Computed values

In experiments on unstrained Cu3AsS4 (Pmn21), the smallest direct gap is 1.44 eV (optical and photocurrent spectra). When cubic Cu3AsS4 (No. 215) ((001)-plane biaxial strain: +0.8%) is calculated with HSE06 (remark: doubtful), the calculated minimum direct band gap is 0.840 eV.

We ran optPBE-vdW on monoclinic Ag2SnSTeSe (No. 9) and found that its E_form is -0.20 eV/atom.

When tetragonal Zr3Se2 (No. 139) is calculated with TASK, the DOS within ~0.4 eV of EF is 0.371 states/eV per atom.

Experiment gives unstrained Ge3N4 (Fd-3m) a highest zone-centre phonon of 856 cm⁻¹ (powder, Raman spectroscopy). We ran Hartree-Fock on gamma-Ge3N4 (+1% [001] uniaxial strain) (remark: without LO-TO splitting) and found that its highest Γ-point phonon frequency is 975 1/cm.

When In2AlN3 (P-3m1) (+0.8% biaxial strain in the (0001) plane) is calculated with r²SCAN, the average volume per atom is 11.3 Å³/atom.

We ran PBEsol on cubic Cs2SrCaBr6 (No. 225) (remark: without LO-TO splitting) and found that its highest Γ-point phonon frequency is 211 1/cm.

When rhombohedral Cu3AsSe3S (No. 160) (P = 4 GPa) is calculated with HSE12s, the DOS within ~0.2 eV of EF is 0.098 states/eV per atom.

When rhombohedral Sb ((11-20)-plane biaxial strain: +0.5%) is calculated with PBEsol, the strain energy is 0.339 meV/atom and the average of the two in-plane principal stresses (tension taken as positive) is 0.417 GPa.

Measurements on LaSF (tetragonal, PbFCl type, P4/nmm) find a refractive index of 2.06 (least principal value, immersion). We ran r²SCAN on hexagonal LaSF (No. 194) and found that its average electronic part of the relative permittivity is 5.210, its isotropically averaged refractive index n(λ → ∞) is 2.283 and its optical birefringence (extraordinary minus ordinary) is 0.050.

When CaPt2Sn (P4/mmm) is calculated with PET-OMat-S (machine-learned potential), the B0 is 104 GPa.

When hexagonal CdSnSSe (No. 187) is calculated with HISS+SOC, the average electron effective mass is 0.12 m0.

We ran r²SCAN on tetragonal TiNb3W2Al2 (No. 107) and found that its E_form is -0.21 eV/atom.

When trigonal Ir2Al2Ge (No. 164) is calculated with MACE-MPA-0 (machine-learned potential), the B0 is 185 GPa.

In experiments on unstrained GeO2 (rutile, P42/mnm), the band gap is 4.68 eV (10 K, optical absorption). When beta-cristobalite-type GeO2 (No. 122) (+2.4% uniaxial deformation along [001], cell otherwise fixed) is calculated with DD-RSH-CAM, the calculated band gap is 8.65 eV.

When rhombohedral CaReF6 (No. 148) ((11-20)-plane biaxial strain: +1%) is calculated with HSE06, the net magnetization is 0.38 μB per atom.

We ran PBEsol on orthorhombic SrCoIn2 (No. 63) and found that its average volume per atom is 22.5 Å³/atom.

We ran r²SCAN on LaRu2Ga3 (P6/mmm) and found that its average volume per atom is 17.9 Å³/atom.

We ran r²SCAN on trigonal Sc5InN6 (No. 164) and found that its elastic stiffness coefficient c13 is 96.01 GPa, its elastic stiffness coefficient c33 is 424.9 GPa, its elastic stiffness coefficient c44 is 129.5 GPa, its polycrystalline Poisson's ratio ν (Hill average) is 0.215, its longitudinal wave velocity of the polycrystalline aggregate is 8.969 km/s and its speed of sound (shear waves, polycrystal) is 5.406 km/s.

We ran PET-OMAD-S (machine-learned potential) on hexagonal WZrGe2 (No. 187) (remark: doubtful: it relaxed to a cell whose proportions differ from the given one's by over 8%) and found that its elastic stiffness coefficient c44 is 125.3 GPa, its polycrystalline Poisson's ratio ν (Hill average) is 0.351, its longitudinal wave velocity of the polycrystalline aggregate is 4.424 km/s, its speed of sound (shear waves, polycrystal) is 2.121 km/s and its Debye temperature from elastic constants is 273.8 K.

We ran PBEsol on monoclinic Pb2Ge3 (No. 12) and found that its DOS within ~0.2 eV of EF is 0.170 states/eV per atom, its Hill-averaged shear modulus GH is 20.38 GPa, its VRH-averaged elastic modulus E is 53.13 GPa, its polycrystalline Poisson's ratio ν (Hill average) is 0.303, its longitudinal wave velocity of the polycrystalline aggregate is 3.186 km/s and its speed of sound (shear waves, polycrystal) is 1.693 km/s.

Experimentally, unstrained PbS (Fm-3m) has a volume of 26.06 Å³/atom (250 K, diffraction). When galena (PbS) (No. 225) ((111)-plane biaxial strain: -2%) is calculated with r²SCAN0, the average volume per atom is 25.8 Å³/atom.

We ran r²SCAN on monoclinic Hg2Zn2Se3Te (No. 8) and found that its average volume per atom is 27.4 Å³/atom.

When cubic Ba3SrMg4 (No. 229) is calculated with PBEsol, the calculated band gap is 0.00 eV.

When tetragonal In2AgZn (No. 99) is calculated with PBEsol, the lowest zone-center optical phonon frequency (negative if imaginary) is 25.43 1/cm.

We ran PET-MAD-S 1.6 (machine-learned potential) on tetragonal InGaAl2Sb4 (No. 82) and found that its elastic stiffness coefficient c44 is 32.39 GPa, its polycrystalline Poisson's ratio ν (Hill average) is 0.280, its empirically estimated Vickers hardness is 3.706 GPa, its longitudinal wave velocity of the polycrystalline aggregate is 4.044 km/s, its speed of sound (shear waves, polycrystal) is 2.235 km/s and its Debye temperature from elastic constants is 236.9 K.

When orthorhombic AlW2Ti (No. 44) is calculated with PBEsol+DMFT, the calculated band gap is 0.00 eV.

When HfZrRu2Sb2 (P-4m2) is calculated with PBEsol, the lowest zone-center optical phonon frequency (negative if imaginary) is 92.26 1/cm.

We ran PBEsol on tetragonal RuLiZn2 (No. 123) and found that its product of resistivity and electron mean free path in the ab plane is 9.061 10⁻¹⁶ Ω m², its ρλ figure of merit for c-axis transport is 12.18 10⁻¹⁶ Ω m², its polycrystalline Poisson's ratio ν (Hill average) is 0.307, its longitudinal wave velocity of the polycrystalline aggregate is 5.188 km/s, its speed of sound (shear waves, polycrystal) is 2.735 km/s and its Debye temperature from elastic constants is 387.3 K.

When orthorhombic Ga2SSe2 (No. 44) is calculated with PBEsol, the Debye temperature from elastic constants is 247.4 K.

In the lab, ZnSiAs2 (I-42d) shows a thermal conductivity of 14 W/(m K) (298 K) and a thermal conductivity of 14 W/(m K) (300 K). We ran PBEsol on ZnSiAs2 (R3m) (remark: metallic, and in good metals electrons carry most of the heat; the lattice part leaves out scattering by electrons, so may be too high) and found that its lowest zone-center optical phonon frequency (negative if imaginary) is 61.36 1/cm, its mean phonon thermal conductivity κph at a temperature of 300 K is 15.08 W m⁻¹ K⁻¹, its κph(300 K) perpendicular to the c axis is 16.52 W m⁻¹ K⁻¹, its lattice thermal conductivity in the c direction at 300 K is 12.20 W m⁻¹ K⁻¹ and its Tr(κL)/3 at 300 K with zero isotopic mass variance is 15.39 W m⁻¹ K⁻¹.

We ran SevenNet-l3i5+D3(BJ) (machine-learned potential) on monoclinic Mg3CdO2S2 (No. 5) (remark: without LO-TO splitting) and found that its highest Γ-point phonon frequency is 501 1/cm.

As measured, unstrained CaFeOS (P63mc) has a volume of 17.29 Å³/atom (293 K, diffraction). We ran HISS on monoclinic CaFeOS (No. 4) ((100)-plane biaxial strain: -1.2%) and found that its average volume per atom is 17.6 Å³/atom.